Simulation summary

Crystal  Space group  Case  Theory  Remark  Result  observed
Ge1 O8 Si2 Sn1  #1  -  MACE-MPA-0+D3(BJ) (machine-learned potential)  -  G_Hill 14.99 GPa; modulus of elasticity (Hill average) 33.97 GPa; max. Γ phonon freq. (computed cell) 1089 1/cm; enthalpy of mixing ΔH_mix from the Cc end members GeSiO4 and SnSiO4 3.199 meV per atom; Voigt-Reuss-Hill Poisson ratio ν_VRH 0.133; longitudinal sound velocity vl (polycrystalline) 3.278 km/s  -
calcium lanthanum nitride Ca2LaN2  #166  neutral point defect v_La, 35-atom supercell, referenced to the pure elements  r2SCAN+D3(BJ)  doubtful  ΔEf 5.15 eV  -
barium tin oxide BaSnO3  #148  (11-20) face, slab thickness = 8.5 Å  HSE06  -  theoretical lowest direct bandgap 3.942 eV  bulk BaSnO3 (cubic perovskite, Pm-3m): smallest direct gap = 3.1 eV (single crystal, optical transmission)
In2TiO5  Cmcm  neutral O vacancy (4-fold site), 32-atom cell, from the pure elements  r2SCAN  -  ΔEf 4.15 eV  -
SeS3  P1  -  rev-vdW-DF2  doubtful  harmonic average of the effective mass of holes over crystal directions 0.319 m₀  -
In3GaSc2P6  C222  -  PBEsol  -  theoretical bandgap 1.28 eV  -
S2 Se1 Zn3  #186  neutral point defect v_Se, supercell size: 48 atoms  r2SCAN  -  mean radial displacement of the defect's first coordination shell (positive outward) -0.234 Å; largest atomic shift in the host crystal 0.461 Å  -
indium gallium phosphide InGa7P8  #38  neutral point defect v_P (site 3 of 4), 32-atom supercell, referenced to the pure elements  HSE06  doubtful: it includes the strain energy of another functional's geometry  ΔEf 3.79 eV  -
L10 PdHg  -  point defect Au_Pd, 5% Au substitution  r2SCAN  -  density of states within about 0.4 eV of the Fermi energy 0.292 states/eV per atom  -
lanthanum yttrium scandium telluride La3Y2ScTe6  #12  neutral point defect v_Te (next to 3 La, 2 Sc and 1 Y), 36-atom supercell, referenced to the pure elements  vdW-DF3-opt2  doubtful: it includes the strain energy of another functional's geometry  ΔEf 3.92 eV  -
sodium gallium aluminum oxide Na2GaAlO4  #82  -  PBEsol  -  ΔHf -2.27 eV atom⁻¹  -
magnesium rhodium antimonide MgRhSb  #216  -  r2SCAN  -  lattice constant a 6.202 Å; calculated density 6.933 g/cc; average distance from each atom to its closest neighbor 2.685 Å; shortest interatomic distance 2.685 Å  -